| compound | symmetry | functional | remark | result | measured |
|---|---|---|---|---|---|
| CsRb₂PuBr₆ | P2₁/c, No. 14 | r2SCAN+U | - | energy separation between the spin-up and spin-down valence band maxima 1.12 eV; onset of opposite-spin states above the bottom of the conduction band 1.71 eV | - |
| Fe₂Co₅ | R3̄m, No. 166 | DFT (r2SCAN) | - | shortest Co–Co distance 2.42 angstrom; closest Fe–Co contact distance 2.43 angstrom | - |
| Ba₅Sb₃ | P6₃/mcm, No. 193 | r2SCAN+rVV10 | - | incompressibility 29 GPa | - |
| Zr3CoGa5 | P-62m | DFT (r2SCAN) | - | plasma energy 3.16 eV; Fermi velocity v_F (rms) 4.24 ×10⁵ m/s; electrical resistivity times electron MFP 21.2 ×10⁻¹⁶ Ω m²; lowest Drude plasma frequency 2.92 eV; largest principal value of ω_p 3.60 eV; product of bulk resistivity and mean free path (ρ_0λ) along the optimal axis 14.9 ×10⁻¹⁶ Ω m² | - |
| Sr2FeWO6 | P21/c | r2SCAN+U | - | maximum local spin magnetic moment μ_spin within a sphere 3.45 μB; stabilization energy of the best altermagnetic state over the best competing magnetic state -5.5 meV per magnetic atom | ordered moment 3.86 μB (for Fe, 10 K, neutron powder diffraction) |
| Sc2Rh3Sn | P-3m1 | DFT (r2SCAN) | - | DOS at the Fermi level (SOC included) 0.72 per eV per atom | - |
| K2S2O7 | C2/c | hybrid DFT (HSE06) | - | computed lowest direct bandgap 7.54 eV; computed band gap with SOC 7.50 eV | - |
| CrSnSe₃ | P2₁/m, No. 11 | r2SCAN+rVV10 | - | incompressibility 39 GPa | - |
| Y₅Os₂O₁₂ | C2/m, No. 12 | DFT (r2SCAN) | - | hole effective mass along the a axis 9.8 m0; hole effective mass along b 20 m0 | - |
| Nd₂As₄O₉ | P1̄, No. 2 | hybrid DFT (HSE06) | 4f levels left out | computed lowest direct bandgap 4.62 eV | - |
| Ca₄TaN₄ | P1̄, No. 2 | DFT (r2SCAN) | - | incompressibility 94 GPa | - |
| LaNiRhAsP | P4/nmm, No. 129 | DFT (r2SCAN) | - | computed E_gap 0.00 eV | - |
| C₁₆H₁₃NO | P1̄, No. 2 | r2SCAN+rVV10 | - | average electron effective mass 2.70 m0 | - |
| NaMo(SO₄)₂ | P3̄, No. 147 | r2SCAN+U | - | magnitude of e²qQ/h at the Mo site 1.86 MHz; highest zero-field quadrupole resonance frequency of the Mo nuclei 0.559 MHz; principal EFG component V_zz at the S site -3.72 ×10²¹ V/m²; η of the EFG at S 0.00; magnitude of e²qQ/h at the S site 6.24 MHz; highest zero-field quadrupole resonance frequency of the S nuclei 3.12 MHz | - |
| La₂RhGe | Amm2, No. 38 | DFT (r2SCAN) | metallic, and in good metals electrons carry most of the heat | Pugh's ratio B/G 4.04; speed of sound (longitudinal) 3.46 km s⁻¹; transverse sound velocity 1.49 km s⁻¹; average sound speed v_avg 1.68 km s⁻¹; Debye temperature θ_D 171 K; minimum lattice thermal conductivity 0.41 W/(m·K) | - |
| Y6SnTe2Se3 | C2/m | r2SCAN+rVV10 | - | Im ε_inter at ħω = 0.5 eV 27; Im ε_inter at ħω = 0.75 eV 20; Im ε_inter at ħω = 1 eV 19; Im ε_inter at ħω = 1.25 eV 8.4; Im ε_inter at ħω = 1.5 eV 6.7; Im ε_inter at ħω = 2 eV 7.0 | - |
| YPd₂Zn₃ | P6/mmm, No. 191 | DFT (r2SCAN) | - | V/N 16.9 A^3/atom | - |
| LaNi₃Zn₉ | C2/m, No. 12 | DFT (r2SCAN) | - | position of the reflectivity dip 580 nm; reflectance at the dip 56 % | - |
| Ba₂Au₇As | P4̄m2, No. 115 | DFT (r2SCAN) | - | principal EFG component V_zz at the Ba site -1.24 ×10²¹ V/m²; η of the EFG at Ba 0.78; magnitude of e²qQ/h at the Ba site 7.10 MHz; highest zero-field quadrupole resonance frequency of the Ba nuclei 3.90 MHz; principal EFG component V_zz at the As site -11.0 ×10²¹ V/m²; η of the EFG at As 0.00 | - |
| CsTl2SbBr6 | R3 | r2SCAN+rVV10 shifted to the HSE06 gap | - | long-wavelength refractive index 2.06; high-frequency dielectric constant 4.24; real part of the complex refractive index at 589 nm 2.18; static electronic birefringence 0.018; double refraction for 589 nm light 0.021; Abbe coefficient 12 | - |
| CuP₃O₉ | P2₁2₁2₁, No. 19 | DFT (r2SCAN) | - | V/N 11.7 A^3/atom | - |
| Y₃Cu₂In₉ | Immm, No. 71 | DFT (r2SCAN) | - | elastic constant C44 31.3 GPa; elastic constant C55 42.4 GPa; elastic constant C66 27.8 GPa | - |
| In₂GaSn₂ | C2/m, No. 12 | DFT (r2SCAN) | - | magnitude of e²qQ/h at the Ga site 11.9 MHz; highest zero-field quadrupole resonance frequency of the Ga nuclei 6.00 MHz; principal EFG component V_zz at the Sn site -4.25 ×10²¹ V/m²; η of the EFG at Sn 0.30 | - |
| Li₃MoBr₈ | P2, No. 3 | r2SCAN+U+rVV10 | - | computed E_gap 0.00 eV | - |